When spinel MgRh<sub>2</sub>O<sub>4</sub> is calculated with DFT (r2SCAN), the magnetization M is 0.00 Bohr magnetons per atom.

We ran r²SCAN+rVV10 on Pt2 S1 Se1 [#115] and found that its average volume per atom is 19.9 Å^3/atom.

We ran DFT (r2SCAN) on Bi2 Mg5 Pb1 [#164] and found that its magnetization M is 0.00 Bohr magnetons per atom.

We ran DFT (PBE) on TmMgIn [P-62m] and found that its bulk modulus is 56 GPa.

We ran r²SCAN+rVV10 on alpha′-NaV<sub>2</sub>O<sub>5</sub> and found that its bulk modulus is 66 GPa.

As measured, F1 O1 Tl1 (cubic, I213) has a density of 9.9 g/cm³. We ran DFT (PBE) on F1 O1 Tl1 [#70] and found that its crystallographic density D<sub>x</sub> is 9.22 g/cm^3, its signed distance to the hull of all other phases (positive above) is 28 meV atom⁻¹, its crystal binding energy relative to isolated atoms is 3.25 eV/atom and its electronic DOS g(E<sub>F</sub>) is 0.02 per eV per atom.

When B1 Be1 Li1 O3 [#2] is calculated with DFT (r2SCAN), the crystallographic density D<sub>x</sub> is 2.46 g/cm^3, the signed distance to the hull of all other phases (positive above) is 10 meV atom⁻¹ and the crystal binding energy relative to isolated atoms is 6.04 eV/atom.

We ran r²SCAN+rVV10 on Gd(NH2)3 [P63/m] (remark: the magnetic order is undecided) and found that its largest local moment is 6.93 Bohr magnetons, its magnetisation μ<sub>0M</sub> is 1.05 T and its energy gain of the FM state over the most stable alternative spin configuration is 0.0 meV per magnetic atom.

When Ti6OsIr [Pm-3] is calculated with DFT (PBE), the magnetization M is 0.00 Bohr magnetons per atom.

We ran r²SCAN+rVV10 on Ba2 Co1 Se6 Ta1 [#58] and found that its magnetization M is 0.00 Bohr magnetons per atom.

When Fe1 I3 [#12] is calculated with r²SCAN+rVV10, the magnetization M is 0.00 Bohr magnetons per atom.

We ran r²SCAN+rVV10 on As2 Au3 Cs1 Tl2 [#166] and found that its bulk modulus is 35 GPa.

When Eu1 Ir4 Si3 [#123] is calculated with DFT (PBE), the largest local moment is 6.56 Bohr magnetons, the magnetisation μ<sub>0M</sub> is 0.00 T, the abs((N_↑ − N_↓)/(N_↑ + N_↓)) at E<sub>F</sub> is 0.0 % and the energy gain of the FM state over the most stable alternative spin configuration is -6 meV per magnetic atom.

We ran DFT (r2SCAN) on Ba1 F4 Mg1 [#36] and found that its formation energy is -4.02 eV/atom.

When Ag1 Bi1 S2 (P-3m1) is measured, the volume is 22.79 Å³/atom (diffraction). When Ag1 Bi1 S2 [#152] is calculated with r²SCAN+rVV10, the average volume per atom is 22.6 Å^3/atom.

We ran DFT (r2SCAN) on Fe1 O2 [#122] and found that its formation energy is -1.17 eV/atom.

We ran r²SCAN+U on Cr1 O8 P2 Th1 [#2] and found that its magnetization M is 0.00 Bohr magnetons per atom.

We ran r²SCAN+rVV10 on CsMn2SnAs3 [Pmm2] and found that its theoretical energy gap is 0.00 eV.

We ran r²SCAN+U on Cr5O12 [Pbcn] and found that its average volume per atom is 11.9 Å^3/atom.

When Cd1 O24 Sr3 Ta8 [#162] is calculated with hybrid DFT (HSE06), the theoretical energy gap is 5.59 eV.

As measured, MoO2F2 (phase not stated) has a formation enthalpy of -1200 kJ/mol (298 K). When MoO2F2 [Fmm2] is calculated with r²SCAN+rVV10, the formation energy is -2.45 eV/atom.

When Ac1 Bi2 Cl1 O4 [#123] is calculated with r²SCAN+rVV10, the theoretical smallest direct band-gap energy E<sub>g</sub>,dir is 1.91 eV.

When C6H4O4S2 [P1] is calculated with r²SCAN+D4, the average volume per atom is 12.1 Å^3/atom.

When Bi2 O5 Ti1 [#107] is calculated with r²SCAN+rVV10, the average volume per atom is 16.8 Å^3/atom.

When La2 O6 Tc1 V1 [#14] is calculated with DFT (r2SCAN), the formation energy is -2.96 eV/atom.

When cubic Rb<sub>2</sub>Te is calculated with DFT (PBE), the formation energy is -1.01 eV/atom.

We ran r²SCAN+rVV10 on Cs2ZnPdF6 [Fm-3m] and found that its largest local moment is 1.41 Bohr magnetons, its magnetisation μ<sub>0M</sub> is 0.00 T and its energy gain of the FM state over the most stable alternative spin configuration is -21 meV per magnetic atom.

We ran LAK on K2 P6 Sr1 [#191] and found that its average volume per atom is 28.8 Å^3/atom.

We ran DFT (PBE) on N2 Sn1 Sr1 [#122] and found that its average volume per atom is 17.5 Å^3/atom.

When Na1 Sb1 Sr1 [#189] is calculated with DFT (r2SCAN), the formation energy is -1.04 eV/atom.

We ran hybrid DFT (HSE06) on Hf3 Se5 Te1 [#157] and found that its theoretical smallest direct band-gap energy E<sub>g</sub>,dir is 1.82 eV.

In the lab, As1 I1 Se1 (P21/c) shows a volume of 30.09 Å³/atom (diffraction). We ran DFT (PBE) on As1 I1 Se1 [#11] and found that its average volume per atom is 34.8 Å^3/atom.